formula	symmetry	case	functional	remark	result	experiment
GaAlNAs	P3m1, #156	uniaxially strained by +1.2% along [11-20]	RPBE	-	DOS within ~0.2 eV of E_F 0.094 states/eV per atom	-
LiCaGa	P-6m2, #187	(0001) biaxial strain, ε_∥ = -2.4%, ε_⊥ = 0	DFT (LDA)	-	DOS within ~0.2 eV of E_F 0.903 states/eV per atom	-
TiMoRu2N2	P4mm, #99	-	DFT (r2SCAN)	-	DOS within ~0.2 eV of E_F 0.731 states/eV per atom	-
AuGaO2	P4/mmm	-	DFT (LDA)	doubtful: the average over energy may be far from the value at the Fermi level itself, and can even change the other way	DOS within ~0.2 eV of E_F 0.427 states/eV per atom	-
LuLaTe6	-	nanosheet, in-plane strain: -1.5%, biaxial	DFT (PBEsol)	-	DOS within ~0.2 eV of E_F 0.225 states/eV per atom	-
ZrMoN2	P-6m2, #187	-	DFT (PBEsol)	-	DOS within ~0.2 eV of E_F 0.262 states/eV per atom; average electron speed at the Fermi level 2.371 10⁵ m/s	-
TaSe2	R-3m	-	PBE+D3(BJ)	-	DOS within ~0.2 eV of E_F 0.522 states/eV per atom; average electron speed at the Fermi level 5.310 10⁵ m/s	-
NbTi3C4	Pmmm, #47	(001) biaxial strain, ε_∥ = +2.4%, ε_⊥ = 0	r²SCAN+rVV10	doubtful: the k-mesh, or the interpolation on it, may be too coarse	DOS within ~0.2 eV of E_F 0.233 states/eV per atom	-
ordered Si0.5Sn0.5	P3m1, #156	(11-20) biaxial strain, ε_∥ = +2%, ε_⊥ = 0	LAK	-	DOS within ~0.2 eV of E_F 0.123 states/eV per atom	-
Au2GeP2	Cmcm	-	DFT (r2SCAN)	doubtful	DOS within ~0.2 eV of E_F 0.280 states/eV per atom	-
WHfS2Se2	P-6m2	on the lattice of WMoS2Se2	LDA (VWN)	-	DOS within ~0.2 eV of E_F 0.360 states/eV per atom	-
MgZrRuAl	F-43m, #216	constrained to the MgZrRuGa lattice	DFT (LDA)	-	DOS within ~0.2 eV of E_F 0.735 states/eV per atom; average electron speed at the Fermi level 3.435 10⁵ m/s	-
Hf2MoCN2	P3m1, #156	-0.5% isotropic strain within the (0001) plane	PBE+rVV10L	-	DOS within ~0.2 eV of E_F 0.346 states/eV per atom; energy difference ΔE with respect to the unstrained lattice 0.819 meV per atom; mean in-plane stress (negative in compression) -2.248 GPa	-
AuCuPb4Sn4	C2, #5	-1% isotropic strain within the (001) plane	DFT (PBE)	-	DOS within ~0.2 eV of E_F 0.479 states/eV per atom; energy difference ΔE with respect to the unstrained lattice 1.294 meV per atom; mean in-plane stress (negative in compression) -0.758 GPa	-
zirconium ditelluride	P-3m1, #164	-0.75% isotropic strain within the (0001) plane	DFT (LDA)	-	DOS within ~0.2 eV of E_F 0.343 states/eV per atom; average electron speed at the Fermi level 5.756 10⁵ m/s; energy difference ΔE with respect to the unstrained lattice 1.015 meV per atom; mean in-plane stress (negative in compression) -0.717 GPa	-
MoGa4	Immm, #71	-	DFT (PBEsol)	doubtful	DOS within ~0.2 eV of E_F 0.247 states/eV per atom	-
ordered Sn0.875Si0.125	Cm, #8	-0.75% isotropic strain within the (001) plane	DFT (PBEsol)	-	DOS within ~0.2 eV of E_F 0.076 states/eV per atom; energy difference ΔE with respect to the unstrained lattice 0.952 meV per atom; mean in-plane stress (negative in compression) -0.625 GPa	-
Eu2HgCd	Fm-3m	-	DFT (LDA)	doubtful	DOS within ~0.2 eV of E_F 0.665 states/eV per atom; spin polarisation of the electronic states near the Fermi level 2.96 %	-
RuMg	P4/mmm, #123	-	WC	-	DOS within ~0.2 eV of E_F 1.395 states/eV per atom; average electron speed at the Fermi level 3.667 10⁵ m/s	-
Ag2CuSn	Pmn2_1, #31	at 10 gigapascals	DFT (PBEsol)	-	DOS within ~0.2 eV of E_F 0.233 states/eV per atom	-
Ni6In2BiSb	Pmm2, #25	-	DFT (LDA)	-	DOS within ~0.2 eV of E_F 0.592 states/eV per atom	-
WSiC2	P6_3mc, #186	uniaxially strained by +3% along [11-20]	DFT (LDA)	-	DOS within ~0.2 eV of E_F 0.346 states/eV per atom	-
PtIr3GeSi3	Pm	-	DFT (r2SCAN)	-	DOS within ~0.2 eV of E_F 0.236 states/eV per atom	-
GePb4C	P3m1, #156	-	LAK	-	DOS within ~0.2 eV of E_F 0.347 states/eV per atom	-
SrPbRu2O6	I-42m	-	r²SCAN+rVV10	-	DOS within ~0.2 eV of E_F 0.279 states/eV per atom; spin polarisation of the electronic states near the Fermi level -78.86 %; max. atomic spin moment m_s 1.127 μB	-
MgNbC2	P4/mmm	-	DFT (PBE)	-	DOS within ~0.2 eV of E_F 0.486 states/eV per atom; average electron speed at the Fermi level 4.634 10⁵ m/s	-
B2 LaZn	-	-	DFT (PBE)	-	DOS within ~0.2 eV of E_F 1.066 states/eV per atom; average electron speed at the Fermi level 4.025 10⁵ m/s; direction-averaged Drude plasma frequency 4.699 eV; directionally averaged resistivity–mean free path product 11.63 10⁻¹⁶ Ω m²	-
Fe3Co2Pt	Cmmm, #65	-	DFT (PBEsol)	-	DOS within ~0.2 eV of E_F 1.016 states/eV per atom; spin polarisation of the electronic states near the Fermi level -72.02 %; max. atomic spin moment m_s 2.834 μB	-
GaBNP	P3m1	at 0.5 GPa	r²SCAN+rVV10	-	DOS within ~0.2 eV of E_F 0.136 states/eV per atom	-
GeSi4C4Sn	R3m	+1.6% biaxial strain in the (0001) plane, other dimensions held	GFN1-xTB (tight binding)	-	DOS within ~0.2 eV of E_F 0.087 states/eV per atom	-
VSiC2	P3m1, #156	constrained to the MoSiC2 lattice	PW91	-	DOS within ~0.2 eV of E_F 0.547 states/eV per atom	-
CoPd	P-6m2, #187	uniaxially strained by +1.2% along [11-20]	DFT (LDA)	-	DOS within ~0.2 eV of E_F 1.065 states/eV per atom; average electron speed at the Fermi level 3.197 10⁵ m/s; spin polarisation of the electronic states near the Fermi level -73.51 %; max. atomic spin moment m_s 1.889 μB	unstrained CoPd (alloy, Fm-3m): ordered moment = 2 μB (for Co, neutron diffuse scattering)